Computed values

Measurements on In2ZnSe4 (alloy, I-42m) find a smallest direct gap of 1.82 eV. Measurements on In2ZnSe4 (defect chalcopyrite, I-4) find a density of 5.44 g/cm³. Within HSE06+D3, In2ZnSe4 in P2_1/m, #11 is found to have a calculated least direct gap of 1.83 eV, a density of 5.69 g/cm³ and an energy above competing phases of 17 meV/atom.
SnBrF in Pnma, #62 was studied in HSE06, where its calculated least direct gap equals 4.11 eV.
PtK2H6 in Fm-3m, #225 was studied in HSE06, where its calculated least direct gap equals 5.17 eV.
MgB4O7 in R-3, #148 was studied in HSE06, where its calculated least direct gap equals 7.55 eV.
Within HSE06, CdGeSiO5 in P2_1, #4 is found to have a calculated least direct gap of 4.46 eV, a density of 4.00 g/cm³ and an energy above competing phases of 95 meV/atom.
BeZnK4O4 in I222, #23 was studied in HSE06, where its calculated least direct gap equals 4.49 eV.
Within HSE06, CaZnSe4C4N4 in P-1, #2 is found to have a calculated least direct gap of 4.41 eV.
Within HSE06, BiLi3S3 in P2_1/m, #11 is found to have a calculated least direct gap of 1.25 eV.
CsSbO(OH)4 in I222 was studied in HSE06, where its calculated least direct gap equals 5.12 eV and its density equals 4.42 g/cm³.
As measured, Mo3Zn2O8 (P63mc) has a smallest direct gap of 1.9 eV (single crystal, photoelectrochemical photocurrent spectrum). Mo3Zn2O8 in P6_3mc, #186 was studied in HSE06, where its calculated least direct gap equals 2.93 eV.
Within HSE06, TiSiO4 in I-4, #82 is found to have a calculated least direct gap of 6.11 eV.
Within HSE06, CsHfO5H5 in Cm, #8 is found to have a calculated least direct gap of 6.44 eV and a calculated band gap with spin-orbit coupling of 6.41 eV.